According to LDA, AgAuPt2 (P2/m, #10) has a mean atomic volume of 15.5 Å³ per atom. According to PET-OMat-S (machine-learned potential), In4MgO8Zn (F-43m, #216) (-3% biaxial strain parallel to (001)) has a mean atomic volume of 12.9 Å³ per atom. At the r2SCAN level, CsTlCl3 (Fm-3m) (-1% uniaxial strain along [110]) shows a mean atomic volume of 34.7 Å³ per atom. According to optB88-vdW, AsGaInSb (R3m, #160) (+1% biaxial strain parallel to (10-10)) has a mean atomic volume of 30.9 Å³ per atom. According to PBEsol, Al2GaN3 (P3m1, #156) has a mean atomic volume of 10.8 Å³ per atom. According to PBEsol, La3Pt (P6_3/mmc, #194) has a mean atomic volume of 27.5 Å³ per atom. According to PET-OMat-S+D3(BJ) (machine-learned potential), B2NP (P-6m2, #187) (P = 1 GPa) has a mean atomic volume of 12.5 Å³ per atom. At the PBE+U level, Fe2Ge4O14Pd3 (P321, #150) shows a mean atomic volume of 12.3 Å³ per atom. According to MACE-MPA-0 (machine-learned potential), MnFe2 (C2/m) (remark: doubtful) has a mean atomic volume of 10.8 Å³ per atom. According to Stillinger-Weber (force field), ordered CdSe0.5Te0.5 (P3m1, #156) has a mean atomic volume of 30.7 Å³ per atom. At the PBEsol level, InAlP2 (P3m1) (-1% biaxial strain in the (11-20) plane) shows a mean atomic volume of 22.5 Å³ per atom. At the r2SCAN level, CO4Sn (C2/m, #12) shows a mean atomic volume of 13.2 Å³ per atom. At the PBEsol level, Ag6Cl5I (Cmmm, #65) shows a mean atomic volume of 21.4 Å³ per atom. Experimentally, BaSnO3 (Pm-3m) has a volume of 13.87 Å³/atom (diffraction). According to SevenNet-l3i5 (machine-learned potential), BaSnO3 (R-3c) has a mean atomic volume of 14.7 Å³ per atom. At the PET-OMAD-S (machine-learned potential) level, Ti2VC3 (Immm) (+1% biaxial strain in the (100) plane) shows a mean atomic volume of 9.6 Å³ per atom. At the PET-MAD-S 1.6 (machine-learned potential) level, C3HfV4 (P6_3/mmc, #194) (P = 2.5 GPa) shows a mean atomic volume of 11.1 Å³ per atom.